Within r2SCAN, NaAgXeO2 (space group P21/c) is found to have an average volume per atom of 23 Å³/atom.

Within r2SCAN, Sc₂Ta₃Ir₅ (space group P2₁/m, No. 11) is found to have a net magnetic moment μ of 0.0 μB per atom.

Within r2SCAN+U, the (0001) facet of Fe₃GaRh₂O₉ (space group P6₃/mcm, No. 193) is found to have a surface energy γ of 1.0 J m⁻².

The (120) surface of Nb4MoAs4 (space group I4/m) was studied in PBEsol, where its electron work function equals 4.0 eV.

Within HSE06, ordered Be₃As₀.₅P₁.₅ (space group P-3m1, No. 164) is found to have a calculated min. direct gap of 2.59 eV.

Rh3SbTe5 (space group Pmn21) was studied in r2SCAN+rVV10, where its average volume per atom equals 24 Å³/atom.

Ca₁₁La₃Sm₂O₁₄ (space group P4mm, No. 99) was studied in r2SCAN0 (remark: 4f levels left out), where its calculated E_g equals 0.0 eV.

Y₄B (space group P2/m, No. 10) was studied in r2SCAN (remark: the magnetic order is undecided), where its largest atomic magnetic moment equals 0.45 μB, its saturation magnetisation μ_0M_s equals 0.15 T, its unsigned degree of spin polarisation at E_F equals 8 % and its ferromagnetic stabilization energy relative to the lowest competing magnetic order equals -1 meV per magnetic atom.

Within r2SCAN+D4, the (001) facet of Au₃AsSe₄ (space group I-42m, No. 121) is found to have an electron work function of 5.2 eV.

Within r2SCAN, KLaSi (space group P2₁/m, No. 11) is found to have an average volume per atom of 42 Å³/atom.

AgMg₂F₆ (space group P4₂/mnm, No. 136) was studied in HSE06, where its calculated min. direct gap equals 2.59 eV.

Within HSE06, AlN (space group P3m1, No. 156) is found to have a calculated min. direct gap of 5.14 eV. Experiment gives AlN (F-43m) a smallest direct gap of 5.93 eV (film, spectroscopic ellipsometry).

TbMo₂Fe₁₀ (space group Immm, No. 71) (double counting: fixed, kelvin: 600) was studied in PBEsol+DMFT at 600 K with a fixed double counting, paramagnetic (remark: 4f levels left out; 4f moments left out), where its DMFT gap in the paramagnetic phase equals 0.0 eV, its DMFT mass enhancement equals 3.20, its γ per formula unit (DMFT) equals 214.8 mJ/(mol K²), its DMFT local moment m_loc on long timescales equals 1.90 μB and its equal-time local moment from DMFT equals 2.45 μB.

TaCO₄ (space group R-3m, No. 166) was studied in r2SCAN+rVV10, where its calculated min. direct gap equals 3.73 eV.

Within r2SCAN+U, beta-FeMoO₄ (space group C2/m, No. 12) is found to have a largest atomic magnetic moment of 3.46 μB, a saturation magnetisation μ_0M_s of 0.00 T and a ferromagnetic stabilization energy relative to the lowest competing magnetic order of -1 meV per magnetic atom.

The (0001) facet of Hf₃O (space group R-3c, No. 167) was studied in PBEsol, where its surface energy γ equals 2.0 J m⁻².

Within spin-polarised G₀W₀@HSE06, Fe2CrVO6 (space group R3) (start: HSE06) is found to have an energy of the lowest unoccupied d state relative to the CBM (G0W0 on HSE06) of 0.00 eV.

Within r2SCAN+rVV10, the (131) facet of CsTl₃In₄Se₆ (space group C2/m, No. 12) (remark: perhaps lowered by a distortion) is found to have a surface energy γ of 0.4 J m⁻².

Within r2SCAN, the (0001) surface of La2Re3O9 (space group P-3c1) (remark: may be polar) is found to have a surface energy γ of 1.3 J m⁻².

Mn2Co3Ir (space group P3m1) was studied in r2SCAN, where its average volume per atom equals 12 Å³/atom.

Within r2SCAN, Sr₂TiSiO₆ (space group P2₁, No. 4) is found to have an average volume per atom of 13 Å³/atom.

Within r2SCAN, YMo₂N₃ (space group P6₃/mcm, No. 193) is found to have a net magnetic moment μ of 0.0 μB per atom.

Within r2SCAN+rVV10, La₂Pd₂S₅ (space group C2/m, No. 12) is found to have an average volume per atom of 23 Å³/atom.

Within HSE06, B₆P (space group R-3m, No. 166) is found to have a calculated min. direct gap of 3.49 eV.

Within r2SCAN+DMFT at 600 K with a fixed double counting, paramagnetic, Ca2FeRh4B4 (space group Fmmm) (double counting: fixed, bands: r2scan, kelvin: 600) is found to have a DMFT gap in the paramagnetic phase of 0.0 eV and a largest DMFT instantaneous on-site magnetic moment (z component) of 1.98 μB.

Within AFQMC on cohesion (against r2SCAN+rVV10), Li₃CuTe₂ (space group P-4m2, No. 115) is found to have a ΔE_coh (AFQMC − DFT) of -0.04 eV/atom.

β-LiAsSe₂ was studied in r2SCAN+rVV10, where its average volume per atom equals 22 Å³/atom. Experiment gives it a volume of 21.74 Å³/atom (100 K, diffraction).

Within r2SCAN, the (100) facet of perovskite BiCu₃Fe₄O₁₂ is found to have a surface energy γ of 1.1 J m⁻².

Within r2SCAN, Y₄Rh₇Ge₆ (space group Cmmm, No. 65) is found to have a net magnetic moment μ of 0.0 μB per atom.

Cr2AsP (space group P21/m) (no spin) was studied in r2SCAN, where its average volume per atom equals 13 Å³/atom.

Ni₂IrO₄ (space group Immm, No. 71) was studied in r2SCAN+U, where its G-modulus equals 70 GPa and its Young's modulus equals 182 GPa.

LiBa₄GaSb₄ (space group I222, No. 23) (temperature: 300) was studied in Boltzmann equation in PET-MAD, on a structure that the potential relaxed and DFT didn't, where its average lattice thermal conductivity at 300 K from the Boltzmann transport equation with a machine-learned potential equals 1.08 W/(m·K), its lattice thermal conductivity along the most conductive direction at 300 K from the Boltzmann transport equation with a machine-learned potential equals 1.15 W/(m·K), its smallest eigenvalue of κ_lat (ML potential, phonon BTE, T = 300 K) equals 0.96 W/(m·K), its highest-to-lowest directional ratio of lattice thermal conductivity κ_l at 300 K obtained by solving the BTE with a machine learning potential (MLP) equals 1.20, its average lattice thermal conductivity without isotope scattering at 300 K from the Boltzmann transport equation with a machine-learned interatomic potential equals 1.09 W/(m·K) and its mean relative phonon linewidth at 300 K (BTE, machine-learning potential) equals 2.24 %.